Calculated properties

Formula & Symmetry & Case & measured & Method & Remark & Result \\
\hline
Hf3VSe8 & - & sheet, -1.6% biaxial strain in its plane & - & revPBE & doubtful: the average over energy may be far from the value at the Fermi level itself, and can even change the other way & density of states within about 0.2 eV of the Fermi level 0.431 states/eV per atom \\
Si2 Ta1 Ti1 & P-6m2, #187 & - & - & DFT (r2SCAN) & - & lattice constant a 2.929 Å; lattice constant c 8.277 Å; density 7.698 g/cm³; mean distance to the nearest neighbour 2.660 Å; shortest distance from Ta to its first shell of neighbours 2.697 Å; longest distance from Ta to its first shell of neighbours 2.929 Å \\
cubic perovskite TlCaF3 & - & - & - & DFT (r2SCAN) & - & Poisson's ratio (Hill average) 0.302; longitudinal speed of sound in a polycrystal 4.087 km/s; transverse speed of sound in a polycrystal 2.175 km/s; elastic Debye temperature 278.0 K \\
BaSrTi2O6 & Cm & -1.5% uniaxial strain along [010], other dimensions held & - & DFT (PBEsol) & - & mean distance to the nearest neighbour 2.058 Å; shortest distance from Ti to its first shell of neighbours 1.868 Å; longest distance from Ti to its first shell of neighbours 2.110 Å \\
Nb1 S4 Sn1 & C2/m, #12 & - & - & PBE+D3(BJ) & - & density of states within about 0.2 eV of the Fermi level 0.411 states/eV per atom \\
h-BN & P63/mmc & +0.5% biaxial strain in the (0001) plane & unstrained BN (P63/mmc): volume = 9.04 Å³/atom (diffraction) & optB88-vdW & - & volume 9 Å³/atom \\
Al1 As5 In6 Sb2 & Cm, #8 & under uniaxial strain of -0.5% in the [010] direction & - & PET-OMat-S (machine-learned potential) & - & volume 30 Å³/atom \\
Mo1 O6 W1 & P2_1, #4 & - & - & SevenNet-0 (machine-learned potential) & - & shear modulus (Hill average) 45.48 GPa; Young's modulus (Hill average) 105.2 GPa; Poisson's ratio (Hill average) 0.157; longitudinal speed of sound in a polycrystal 4.550 km/s; transverse speed of sound in a polycrystal 2.904 km/s; elastic Debye temperature 390.0 K \\
Mg2ZnO3 & P-3m1 & +1% biaxial strain in the (11-20) plane & - & GW (G0W0 from PBE) & - & calculated smallest direct gap 4.957 eV \\
Cd1 S5 Zn4 & R3m, #160 & under uniaxial strain of +2.25% in the [0001] direction & Cd1 S5 Zn4 (alloy, F-43m): band gap = 3.25 eV (film, 190 nm, optical absorption) & HSE06+D3(BJ) & - & calculated band gap 2.7 eV \\
Ge1 Si1 & I-4m2, #119 & - & - & GFN1-xTB (tight binding) & - & volume 23 Å³/atom \\
I1 P1 Ti1 & P3m1, #156 & external pressure of 1 GPa & - & r²SCAN+rVV10 & - & volume 24 Å³/atom \\
Fe1 Lu2 Ru1 Si2 & P-4m2, #115 & - & - & DFT (PBEsol) & - & density of states within about 0.2 eV of the Fermi level 0.730 states/eV per atom \\
hafnium(IV) nitride & I-43d, #220 & - & Hf3N4 (cubic Th3P4 type, I-43d): band gap = 1.8 eV (nearly direct; spectroscopy combined with theory, soft X-ray spectroscopy) & HSE06@PBE & - & calculated band gap 3.0 eV \\
Au1 Li2 P1 & Cmcm, #63 & - & - & PBE+D3 & - & lowest optical phonon at the zone centre (negative if imaginary) -65.59 cm⁻¹ \\
Cd2 Se2 Sn1 Te1 & P-3m1, #164 & - & - & DFT (PBEsol) & - & formation energy -0.4 eV/atom \\
Hf1 N3 Ti1 V1 & P3m1, #156 & external pressure of 4 GPa & - & DFT (r2SCAN) & - & density of states within about 0.2 eV of the Fermi level 0.474 states/eV per atom \\
Ge2 Nb1 Si2 Ti3 & Pmmm, #47 & under uniaxial strain of +2% in the [001] direction & - & DFT (r2SCAN) & - & volume 16 Å³/atom \\
In4 P3 Sb1 & Amm2, #38 & under uniaxial strain of +1.2% in the [010] direction & - & DFT (PBE) & - & lattice constant a 4.327 Å; lattice constant b 8.785 Å; lattice constant c 12.20 Å; density 4.827 g/cm³; mean distance to the nearest neighbour 2.624 Å; shortest distance from P to its first shell of neighbours 2.580 Å \\
NbTi5O12 & C2/m & -1.6% biaxial strain in the (001) plane & - & DFT (PBEsol) & - & energy relative to the unstrained cell 7.373 meV/atom; mean in-plane stress, positive in tension -6.811 GPa \\
Au1 Li1 Te1 & Fddd, #70 & under uniaxial strain of -3% in the [010] direction & - & DFT (PBE) & - & lattice constant a 10.15 Å; lattice constant b 10.47 Å; lattice constant c 12.13 Å; density 6.836 g/cm³; mean distance to the nearest neighbour 2.679 Å; shortest distance from Te to its first shell of neighbours 2.607 Å \\
S1 Se1 Zn2 & P-4m2, #115 & under biaxial strain of +3% in the (001) plane & - & DFT (PBE) & - & strain normal to the (001) plane -3.472 % \\
K1 Li1 Mn3 O6 & C2, #5 & external pressure of 12 GPa & - & DFT (PBEsol) & doubtful & hole mass (harmonic mean over directions) 3.529 m_e \\
O4 Sn1 Ti1 & Cmmm, #65 & - & - & B3PW91 & - & calculated smallest direct gap 3.502 eV \\
I1 Nb1 P1 & P-6m2, #187 & fixed CrPI cell & - & rev-vdW-DF2 & - & mean distance to the nearest neighbour 2.655 Å; mean distance from the Nb site to its 6 nearest neighbours 2.655 Å \\
Al5 In3 N8 & Pm, #6 & fixed Ga3Al5N8 cell & - & DFT (PBEsol) & without LO-TO splitting & highest zone-center phonon 897 cm-1 \\
MnCoTe2 & Pmma & -1% biaxial strain in the (001) plane & - & DFT (PBEsol) & - & lattice constant a 5.232 Å; lattice constant b 3.846 Å; lattice constant c 6.961 Å; density 8.750 g/cm³; mean distance to the nearest neighbour 2.585 Å; shortest distance from Te to its first shell of neighbours 2.568 Å \\
CoNiCu & P3m1 & - & - & EAM (force field) & - & bulk modulus 155 GPa \\
S1 Se1 Sn1 & P-3m1, #164 & - & - & PET-OMat-S+D3(BJ) (machine-learned potential) & - & volume 24 Å³/atom \\
anatase TiO2 & I41/amd & +1.2% uniaxial strain along [001] & - & DFT (PBEsol) & - & energy relative to the unstrained cell 0.511 meV/atom; uniaxial stress, positive in tension 1.285 GPa \\
As2 Sc1 V1 & R-3m, #166 & biaxially strained by +1.6% in the (0001) plane, cell otherwise fixed & - & DFT (PBEsol) & - & mean distance to the nearest neighbour 2.602 Å; shortest distance from V to its first shell of neighbours 2.565 Å; longest distance from V to its first shell of neighbours 2.565 Å \\
C1 Ca1 Ni3 & Pm-3m, #221 & - & - & DFT (PBE) & - & lowest optical phonon at the zone centre (negative if imaginary) 80.08 cm⁻¹ \\